Simulation summary

According to HSE06, Zn<sub>6</sub>CdSe<sub>7</sub> (space group R3m, no. 160) has a lattice constant a of 4.070 angstrom, a c-axis lattice parameter of 70.11 angstrom, a ρ of 5.238 g/cm³, a mean distance to the closest neighbouring atom of 2.477 angstrom, a distance from selenium to the closest atom in its first coordination shell of 2.461 angstrom and a maximum first-shell bond length around selenium of 2.644 angstrom.

According to HSE06, Ag<sub>2</sub>BaSiO<sub>3</sub>Se (space group Cmm2, no. 35) has a lattice constant a of 7.951 angstrom, a unit-cell edge length b of 9.367 angstrom, a c-axis lattice parameter of 7.856 angstrom, a ρ of 5.768 g/cm³, a mean distance to the closest neighbouring atom of 2.038 angstrom and a distance from barium to the closest atom in its first coordination shell of 2.676 angstrom.

According to r²SCAN, Sn<sub>4</sub>Ag<sub>3</sub>MgBa<sub>2</sub> (space group P-4m2, no. 115) has a lattice constant a of 4.769 angstrom, a c-axis lattice parameter of 12.02 angstrom, a ρ of 6.666 g/cm³ and a mean distance to the closest neighbouring atom of 2.995 angstrom.

According to r²SCAN, VOF (vanadium(III) oxyfluoride) (space group P4<sub>1</sub>2<sub>1</sub>2, no. 92) has a lattice constant a of 4.629 angstrom, a c-axis lattice parameter of 6.106 angstrom, a ρ of 4.362 g/cm³ and a mean distance to the closest neighbouring atom of 1.939 angstrom. Experiment gives VOF (rutile, P42/mnm) a density of 4.41 g/cm³ (X-ray density, X-ray cell).

According to PBEsol, UNCl (space group P4/nmm) has a lattice constant a of 3.812 angstrom, a c-axis lattice parameter of 6.967 angstrom, a ρ of 9.433 g/cm³ and a mean distance to the closest neighbouring atom of 2.504 angstrom. In experiments on it, a = 3.979, c = 6.811 Å.

According to r2SCAN+D3(BJ), WMo2S2Se2Te2 (space group P3m1) (-1% biaxial strain in the (0001) plane) has a lattice constant a of 3.287 angstrom, a c-axis lattice parameter of 20.52 angstrom, a ρ of 7.377 g/cm³, a mean distance to the closest neighbouring atom of 2.545 angstrom, a distance from tellurium to the closest atom in its first coordination shell of 2.682 angstrom and a maximum first-shell bond length around tellurium of 2.682 angstrom.

At the r²SCAN level, Ni<sub>3</sub>RuY<sub>4</sub> (space group P4/mmm, no. 123) shows a lattice constant a of 3.379 angstrom, a c-axis lattice parameter of 13.48 angstrom, a ρ of 6.828 g/cm³ and a mean distance to the closest neighbouring atom of 2.913 angstrom.

At the r²SCAN level, GaZn<sub>2</sub>Cu<sub>5</sub> (space group I4/mmm, no. 139) shows a lattice constant a of 3.768 angstrom, a c-axis lattice parameter of 13.90 angstrom, a ρ of 8.721 g/cm³, a mean distance to the closest neighbouring atom of 2.552 angstrom, a distance from zinc to the closest atom in its first coordination shell of 2.551 angstrom and a maximum first-shell bond length around zinc of 2.665 angstrom.

At the HSE06 level, stannite CdCu<sub>2</sub>SiTe<sub>4</sub> (space group I-42m, no. 121) shows a lattice constant a of 6.170 angstrom, a c-axis lattice parameter of 11.92 angstrom, a ρ of 5.695 g/cm³, a mean distance to the closest neighbouring atom of 2.593 angstrom, a distance from copper to the closest atom in its first coordination shell of 2.599 angstrom and a maximum first-shell bond length around copper of 2.599 angstrom. As measured, it has a = 6.073 Å (tetragonal) and a density of 5.8811 g/cm³ (tetragonal, calculated from X-ray cell).

At the r²SCAN level, Co<sub>2</sub>NbSi (space group Fm-3m, no. 225) shows a lattice constant a of 5.854 angstrom, a ρ of 7.907 g/cm³ and a mean distance to the closest neighbouring atom of 2.535 angstrom.

At the PBEsol level, AlFeRu<sub>2</sub> (space group Fm-3m, no. 225) (remark: not the ground state) shows a lattice constant a of 5.898 angstrom, a ρ of 9.226 g/cm³, a mean distance to the closest neighbouring atom of 2.554 angstrom, a distance from aluminum to the closest atom in its first coordination shell of 2.554 angstrom and a maximum first-shell bond length around aluminum of 2.554 angstrom.

According to r²SCAN, Ag2CuIn4 (space group C2/m) (at 1 GPa) has a lattice constant a of 12.44 angstrom, a unit-cell edge length b of 4.341 angstrom, a c-axis lattice parameter of 5.734 angstrom, a ρ of 8.398 g/cm³ and a mean distance to the closest neighbouring atom of 2.675 angstrom.